| compound | symmetry | system | functional | remark | ω_max(Γ) [cm-1] | lab value |
|---|---|---|---|---|---|---|
| rutile germanium dioxide | - | [110] axis strained uniaxially by +2% | DFT (PBEsol) | without LO-TO splitting | 800 | unstrained GeO2 (rutile, P42/mnm): highest zone-centre phonon 870 cm⁻¹ (single crystal, nonpolarized backscattering Raman) |
| tetragonal Co4Zn | I4/m, #87 | - | DFT (PBEsol) | without LO-TO splitting | 273 | - |
| trigonal AuAgCl6 | P312, #149 | applied [0001]–[1-100] shear of +1.12% | DFT (PBEsol) | without LO-TO splitting | 301 | - |
| tetragonal La3AuCu2 | P4/mmm, #123 | - | PET-OMAD-S (machine-learned potential) | without LO-TO splitting | 113 | - |